Calculated properties

In experiments on Cu (Fm-3m), the bulk modulus is 140 GPa (cold-drawn). copper (Fm3̄m, no. 225) was studied in LDA, where its bulk modulus B equals 202 GPa.

Within LDA, TiWSi₄(110) (F222, no. 22) (4.0 Å film) is found to have a surface energy σ of 2.25 J/m².

TiIrO₄(100) (I4̄m2, no. 119) (7.7 Å film) was studied in GGA-PBE, where its mean nearest-neighbour distance equals 1.907 angstrom, its distance between the top and bottom atomic planes of the slab equals 6.179 angstrom and its minimum distance between any two atoms equals 1.779 angstrom.

MnP-type tungsten phosphide(001) (12.5 Å film) was studied in GGA-PBE, where its surface energy σ equals 2.14 J/m².

Within r2SCAN+D3(BJ), a neutral tungsten monovacancy (V_W) (next to 3 S and 3 Se) in W₂Mo₃S₃Se₇ (Cm, no. 8) (30-atom cell) is found to have a total magnetic moment per cell of 0.001 μ_B and a highest spin magnetic moment among all atomic sites of 0.001 μ_B.

Within GGA-PBEsol, SrGa2As2 (P2/m) is found to have a unit cell dimension a of 9.544 angstrom, a unit-cell edge length b of 4.066 angstrom, a unit cell dimension c of 12.51 angstrom and a conventional-cell β of 95.76 °.

Substitutional antimony on the tin site (Sb_Sn) in SnPtS₂Se₂ (P3m1, no. 156) (1 in 4) was studied in GGA-PBE (remark: doubtful: it includes the strain energy of another functional's geometry), where its substitutional energy equals 0.77 eV.

Hf₃CN₂(101̄0) (P3̄m1, no. 164) (5.6 Å film) was studied in GGA-PBE, where its surface energy σ equals 2.72 J/m².

Within MACE-MPA-0 (machine-learned potential), substitutional aluminum on the germanium site (Al_Ge) in Ge₂As₂Te₅ (P3̄m1, no. 164) (1 in 8) (remark: doubtful: it includes the strain energy of another functional's geometry) is found to have a substitutional energy of -0.37 eV.

Experiment gives bulk SnS2 (CdI2 type (C6), P-3m1) a smallest direct gap of 2.88 eV (direct transition, optical absorption). A 2D slab of 4H-tin disulfide (P6₃mc, no. 186) (2 layers) was studied in PBE+D3(BJ), where its calculated minimum direct energy gap equals 1.653 eV.

Measurements on BiSBr (Pnma) find a = 8.155, b = 4.064, c = 9.86 Å (powder X-ray diffraction, on the paper's own axes). demicheleite-(Br) (bismuth sulfobromide) was studied in PBE+D3(BJ), where its unit cell dimension a equals 8.154 angstrom, its unit-cell edge length b equals 4.054 angstrom and its unit cell dimension c equals 9.731 angstrom.

Within LDA (VWN), a (110) film of IrAl (about 11 Å thick, with Zr for the outermost Al) is found to have a calculated VBM–CBM gap of 0.00 eV.

Within GGA-PBEsol, CaPd₂Si₂ (I4/mmm, no. 139) is found to have a volume per atom of 17.1 Å3/atom.

Within GGA-PBEsol, the (110) surface of Co3Fe2Ni (Pmm2) (8.1 Å film) is found to have a density of states within about 0.2 eV of the Fermi energy of 1.105 states/eV per atom, a spin polarisation near the Fermi level of -70.36 % and a highest spin magnetic moment among all atomic sites of 2.739 μ_B.

FePt₂Ni(110) (Pmmm, no. 47) (4.3 Å film) was studied in MACE-MPA-0 (machine-learned potential) (remark: doubtful), where its surface energy σ equals 1.65 J/m².

RuIr (P4/mmm, no. 123) was studied in GGA-PBE, where its volume per atom equals 14.1 Å3/atom.